Simulation summary

AgLaO2 [R-3m]
functional: PBE+D3
hole effective mass mh* harmonically averaged over directions: 1.058 m_0

ZrAgTeSe [No. 160], at 4 GPa
functional: DFT-PBEsol
mean atomic volume: 21.7 Å^3/atom

MnFeNi6 [Fm-3m]
functional: DFT (LDA)
net magnetic moment μ: 1.19 μB per atom

trisodium antimonate [No. 217]
functional: HSE06@PBE
calculated VBM–CBM gap: 3.97 eV

antiperovskite Ca3SnO [No. 221]
functional: MACE-MPA-0 (machine-learned potential)
mean atomic volume: 23.1 Å^3/atom
lab value: volume = 22.59 Å³/atom (diffraction)

MoVC2 [No. 166]
functional: DFT-PBE
remark: doubtful: it includes the strain energy of another functional's geometry
formation enthalpy: -0.20 eV/atom

Hf2CN [P4/mmm], +3% biaxial strain in the (100) plane, other dimensions held
functional: WC
electronic DOS in a window of about ±0.2 eV centered on the Fermi energy: 0.241 states/eV per atom
average Fermi velocity: 8.498 10⁵ m/s

TiSnS4 [No. 10]
functional: r2SCAN+rVV10
formation enthalpy: -1.03 eV/atom

Zn5S3Se2 [No. 8], +2% uniaxial strain along [001]
functional: PET-MAD-S 1.6 (machine-learned potential)
elastic strain energy: 2.698 meV/atom
axial stress under uniaxial loading (tensile positive): 2.132 GPa

TiPtSi [Pnma], -1.5% biaxial strain in the (001) plane
functional: PET-MAD-S 1.6 (machine-learned potential)
remark: without LO-TO splitting
highest optical phonon frequency at Γ: 434 cm^-1

Nb2AsP [No. 187]
functional: DFT-r2SCAN
calculated VBM–CBM gap: 0.00 eV

Ni7Ru [No. 229]
functional: DFT-PBEsol
remark: doubtful
net magnetic moment μ: 0.49 μB per atom